[DFT-PBEsol] YO2 (C2/m): average volume per atom = 12.6 Å^3/atom; vs experiment: YO2 (P21/c): volume 17.16 Å³/atom (diffraction)
[DFT-r2SCAN] Cu3Ag2KP2 (R-3m, no. 166): average volume per atom = 18.9 Å^3/atom
[DFT (LDA)] InV2 (I4/mmm, no. 139): average volume per atom = 15.1 Å^3/atom
[SevenNet-l3i5 (machine-learned potential)] Na3H2F (I4/mmm, no. 139): average volume per atom = 13.8 Å^3/atom
[MS0] Si2CN4 (Aea2, no. 41): average volume per atom = 13.1 Å^3/atom
[DFT-r2SCAN] YLa2Ag (P4/mmm, no. 123): average volume per atom = 30.8 Å^3/atom
[DFT-PBEsol] AgTi5 (P-6m2): average volume per atom = 16.7 Å^3/atom
[HISS+SOC] Fe2SrPAs (I4mm, no. 107): average volume per atom = 16.8 Å^3/atom
[vdW-DF-C09] Mg4RbSb3 (R-3m, no. 166): average volume per atom = 31.0 Å^3/atom
[r2SCAN+D3(BJ)] RhAu (I41/amd): average volume per atom = 15.4 Å^3/atom
[MACE-MPA-0 (machine-learned potential)] MoAu5 (Cmmm) (remark: not the ground state): average volume per atom = 17.7 Å^3/atom
[DFT-r2SCAN] SnSi5C6 (P3m1): average volume per atom = 11.2 Å^3/atom
[DFT-r2SCAN] TiHf3Se8 (C2/m, no. 12): average volume per atom = 24.4 Å^3/atom
[PET-OMat-S (machine-learned potential)] 2H delafossite AlAuO2: average volume per atom = 11.4 Å^3/atom
[DFT-HSE06] Al3GaP3Sb (Cm, no. 8), -1% uniaxial strain along [010]: average volume per atom = 22.4 Å^3/atom
[r2SCAN0] Cd2Si2PSbAs2 (C2, no. 5): average volume per atom = 24.3 Å^3/atom